We ran r²SCAN+rVV10 on orthorhombic MoO$_{2}$Cl$_{2}$ (Pmc2$_{1}$) and found that its crystallographic density D$_{x}$ is 2.763 g cm⁻³, its nearest-neighbor distance averaged over all atoms is 1.949 Å, its cell length a is 7.901 Å, its unit-cell parameter b is 3.923 Å, its length of lattice vector c is 7.711 Å and its mean interatomic distance between molybdenum and its 2 nearest neighbouring atoms is 1.722 Å. When MoO2Cl2 (phase not stated) is measured, the density is 3.31 g/cm³ (290 K).

We ran r²SCAN on La7Zn (Fm-3m) and found that its crystallographic density D$_{x}$ is 6.524 g cm⁻³, its nearest-neighbor distance averaged over all atoms is 3.601 Å, its cell length a is 10.19 Å and its ⟨d⟩ from the Zn site to its 12 NNs is 3.601 Å.

We ran GGA-PBEsol on cubic NbTiMn$_{4}$ (F$\bar{4}$3m) and found that its crystallographic density D$_{x}$ is 7.985 g cm⁻³, its nearest-neighbor distance averaged over all atoms is 2.498 Å, its cell length a is 6.694 Å and its ⟨d⟩ from the Nb site to its 16 NNs is 2.806 Å.

When Li2SrSiS4 (I-42m) is calculated with r²SCAN, the crystallographic density D$_{x}$ is 2.613 g cm⁻³, the nearest-neighbor distance averaged over all atoms is 2.335 Å, the cell length a is 6.495 Å, the length of lattice vector c is 7.768 Å and the ⟨d⟩ from the Sr site to its 8 NNs is 3.142 Å. In the lab, it shows a density of 2.661 g/cm³ (tetragonal, X-ray density) and a = 6.469 Å (single crystal, 296 K, single-crystal X-ray diffraction).

We ran r²SCAN on trigonal V$_{4}$In$_{2}$CO (P$\bar{3}$m1) and found that its crystallographic density D$_{x}$ is 7.067 g cm⁻³, its nearest-neighbor distance averaged over all atoms is 2.246 Å, its cell length a is 3.117 Å, its length of lattice vector c is 12.89 Å and its ⟨d⟩ from the V site to its 3 NNs is 2.019 Å.

When YSb (P63/mmc) is calculated with GGA-PBEsol, the crystallographic density D$_{x}$ is 6.168 g cm⁻³, the nearest-neighbor distance averaged over all atoms is 3.056 Å, the cell length a is 4.455 Å, the length of lattice vector c is 6.600 Å and the ⟨d⟩ from the Y site to its 6 NNs is 3.056 Å. Experiment gives YSb (cubic, Fm-3m) a density of 5.97 g/cm³.

When A15 Ta$_{3}$Au is calculated with r²SCAN, the crystallographic density D$_{x}$ is 17.37 g cm⁻³, the nearest-neighbor distance averaged over all atoms is 2.682 Å, the cell length a is 5.210 Å and the ⟨d⟩ from the Ta site to its 14 NNs is 3.028 Å. In experiments on Ta3Au (Pm-3n), a = 5.22 Å (diffraction).

When Hf1 K2 O6 Ru1 (Fm3̄m) is calculated with r²SCAN, the crystallographic density D$_{x}$ is 5.961 g cm⁻³, the nearest-neighbor distance averaged over all atoms is 2.113 Å, the cell length a is 7.967 Å and the ⟨d⟩ from the Hf site to its 6 NNs is 2.065 Å.

When tetragonal Hf$_{3}$TiRh$_{2}$ (P4/mmm) is calculated with GGA-PBEsol, the crystallographic density D$_{x}$ is 12.49 g cm⁻³, the nearest-neighbor distance averaged over all atoms is 2.810 Å, the cell length a is 3.250 Å, the length of lattice vector c is 9.938 Å and the ⟨d⟩ from the Ti site to its 14 NNs is 3.079 Å.

When tetragonal HfSiSe (P4/nmm) is calculated with GGA-PBEsol, the crystallographic density D$_{x}$ is 8.995 g cm⁻³, the nearest-neighbor distance averaged over all atoms is 2.659 Å, the cell length a is 3.574 Å, the length of lattice vector c is 8.254 Å and the ⟨d⟩ from the Si site to its 8 NNs is 2.647 Å. Experiment gives it a density of 8.65 g/cm³ (tetragonal, X-ray density) and a = 3.63, c = 8.32 Å.

We ran r²SCAN+D3(BJ) on orthorhombic ZrClBr$_{2}$ (Ama2) and found that its crystallographic density D$_{x}$ is 4.013 g cm⁻³, its nearest-neighbor distance averaged over all atoms is 2.623 Å, its cell length a is 6.142 Å, its unit-cell parameter b is 6.726 Å, its length of lattice vector c is 11.48 Å and its mean interatomic distance between chlorine and its 2 nearest neighbouring atoms is 2.556 Å.

We ran GGA-PBEsol on monoclinic K$_{2}$Au$_{2}$ICl$_{3}$ (Cm) and found that its crystallographic density D$_{x}$ is 3.986 g cm⁻³, its nearest-neighbor distance averaged over all atoms is 2.510 Å, its cell length a is 13.64 Å, its unit-cell parameter b is 5.370 Å, its length of lattice vector c is 8.051 Å and its conventional unit cell angle β is 94.64 °.